How well do first-principles methods describe Sc6FeSb2 (P-62m)?

Lattice constant c: calculated: DFT-PBEsol 3.839 Å | lab: 3.937 Å (diffraction)
Lattice constant a: calculated: DFT-PBEsol 7.561 Å | lab: 7.587 Å (diffraction)
Volume: calculated: SCAN 21.67 Å³/atom; DFT-PBEsol 21.08 Å³/atom; WC 21.25 Å³/atom; DFT-PBE 21.95 Å³/atom; DFT-r2SCAN 22.2 Å³/atom; PET-OMAD-S (machine-learned potential) 21.05 Å³/atom; MACE-MPA-0 (machine-learned potential) 22.04 Å³/atom | lab: 21.81 Å³/atom (diffraction)